PET-MAD-S 1.6 (machine-learned potential) predicts that the (100) surface plane of TiVGe2 (titanium vanadium germanide) (space group Imm2) (4.8 Å film) has a surface energy σ of 1.73 J/m^2.
GFN1-xTB (tight binding) predicts that Cu4ICl3 (space group P-43m) has a directionally averaged hole effective mass (harmonic mean) of 1.949 m0, an isotropic shear modulus μ (Hill approximation) of 14.11 GPa, a Young's modulus E in the Hill approximation of 39.11 GPa, a frequency of the highest optical mode at Γ in the computed cell of 237.8 cm-1, an E_mix (ref. CuI and CuCl, both F-43m) of 10.08 meV/atom and a ν_VRH of 0.386.
DFT-LDA gives intermetallic MnFeNi (space group P3m1) a density of states N(E) averaged over approximately EF ± 0.2 eV of 1.332 states/eV per atom and a mean Fermi speed of 2.751 10⁵ m/s.
r2SCAN meta-GGA predicts that HfZrCl8 (space group P2) (remark: doubtful: it includes the strain energy of another functional's geometry) has a formation energy per atom of -2.11 eV atom⁻¹.
DFT (PBEsol) gives the (0001) surface plane of VGe2 (vanadium digermanide) (space group P6_222) (4.4 Å film) a density of states N(E) averaged over approximately EF ± 0.2 eV of 0.940 states/eV per atom.
When SrS (Fm-3m) is measured, the volume is 27.14 Å³/atom (diffraction). PET-OMAD-S (machine-learned potential) predicts that rock-salt SrS (space group Fm-3m) has an average volume per atom of 26.6 Å³/atom.
r2SCAN meta-GGA gives a neutral sulfur-on-selenium antisite defect in Cd3S2Se (space group Imm2) (30-atom cell) a computed maximum gap around the Fermi energy of 1.327 eV and a computed E_gap (HOMO-LUMO) of 1.327 eV.
In experiments on Al2SiO5 (P-1), the band gap is 9.4 eV (kyanite, 300 K, normal-incidence specular reflectance). PBE0@PBE predicts that kyanite (Al2SiO5) (space group P-1) has a computed maximum gap around the Fermi energy of 8.479 eV and a computed E_gap (HOMO-LUMO) of 8.479 eV.
DFT (PBE) predicts that the delafossite copper indium oxide (10-10) surface (space group R-3m) (5.8 Å film) has a surface energy σ of 1.16 J/m^2.
DFT (PBE) predicts that a neutral O vacancy in MnO (space group R-3m) (28-atom cell, Mn-rich) has a formation energy E_f of 1.43 eV.
HSE06 hybrid DFT gives tellurium-site bismuth in a sheet of Hf3S5Te (1 in 4) an electron affinity (EA) of 5.01 eV.
rev-vdW-DF2 gives a nanosheet of WMoSe2Te2 (space group Pm) (1 layer) a mean nearest-neighbour (NN) spacing of 2.602 angstrom, a thickness d from the bottommost to the topmost atom of 3.784 angstrom, a length of lattice vector a of 3.414 angstrom and a lattice constant b of 5.887 angstrom.
DFT (PBE) gives the InGaPSb (11-20) surface (space group R3m) (4.3 Å film) a mean nearest-neighbour (NN) spacing of 2.476 angstrom, a film thickness (nucleus to nucleus) of 3.237 angstrom and a shortest nearest-neighbor distance of 2.322 angstrom.
PBE0@PBE predicts that the MgZnSSe (11-20) surface (space group P3m1) (12.1 Å film) has an electron affinity (EA) of 3.08 eV.
DFT (PBEsol) gives the (100) surface plane of TiIrO4 (titanium iridium oxide) (space group Cmmm) (9.6 Å film) an electron work function of 5.99 eV.
As measured, ZnTe (P63mc) has an optical gap of 3.13 eV (nanostructure, 1.5 nm, (11-20) face, UV-Vis absorption). DFT (PBE) gives the wurtzite zinc telluride (11-20) surface (8.6 Å film) a computed lowest direct bandgap of 2.161 eV.
DFT (PBEsol) gives the (001) surface plane of CrB (chromium monoboride) (space group Cmcm) (5.8 Å film) (remark: doubtful) a density of states N(E) averaged over approximately EF ± 0.2 eV of 0.925 states/eV per atom.
As measured, BN (F-43m) has a band gap of 6.4 eV (cubic). RPBE predicts that c-boron nitride has a computed bandgap energy of 4.69 eV.
revPBE+D3 gives a nanosheet of Bi4SeS5 (space group Pm) (3 layers) (remark: doubtful) an electron affinity (EA) of 5.00 eV.
r2SCAN meta-GGA gives GeSiS3O (space group P1) a directionally averaged hole effective mass (harmonic mean) of 1.406 m0 and an E_mix (ref. GeSiO4 and GeSiS4, both I-4) of 53.01 meV/atom.
PET-MAD-S 1.6 (machine-learned potential) predicts that a neutral Hf-on-Al antisite in Hf4AlN3 (space group P63/mmc) (48-atom cell, from the pure elements) has a formation energy E_f of 1.21 eV.
DFT (PBE) predicts that rock-salt cerium monotelluride has a magnetization M of 0.49 μ_B/atom.
PET-OMat-S+D3(BJ) (machine-learned potential) gives BiSbI6 (space group R-3) a B0 of 11 GPa.
HSE06@PBE predicts that the beta-germanium(IV) nitride (0001) surface (6.2 Å film) has an electron affinity (EA) of 4.77 eV.
r2SCAN meta-GGA gives a neutral vacant oxygen site (site 1 of 2) in YSi2TaO8 (space group I-4m2) (36-atom cell) an avg. 1NN radial relaxation around the defect (+ outward, − inward) of -0.213 angstrom and a maximum atomic displacement in the host lattice of 0.230 angstrom.
PBE0@PBE gives a nanosheet of HfSSe (space group P3m1) (4 layers) a computed lowest direct bandgap of 3.183 eV.
DFT-LDA predicts that wurtz-stannite Cu2MnSiS4 has a magnetization M of 0.62 μ_B/atom.
r2SCAN meta-GGA predicts that Sr2Pd3AuGe4 (strontium palladium gold germanide) (space group C222) has an average bond length from Au to its 4 closest atoms of 2.602 angstrom.
WC gives neutral interstitial aluminum in Al10Sb5PAs4 (space group P1) (40-atom cell, from the pure elements) (remark: doubtful: it includes the strain energy of another functional's geometry) a formation energy E_f of 2.31 eV.
PBE+D4 predicts that the intermetallic AlCu (001) surface (space group Pmmn) (15.5 Å film) has an electron work function of 4.25 eV.
HSE06 hybrid DFT predicts that the zinc-blende scandium mononitride (110) surface (5.1 Å film) has an ionization potential of 4.00 eV.
DFT (PBEsol) predicts that a neutral vacant nitrogen site in BC2N (space group P222_1) (under -0.8% of biaxial strain in the (010) plane, 64-atom cell) has a total spin moment per cell of 1 Bohr magnetons and a maximum atom-resolved spin moment of 0.176 Bohr magnetons.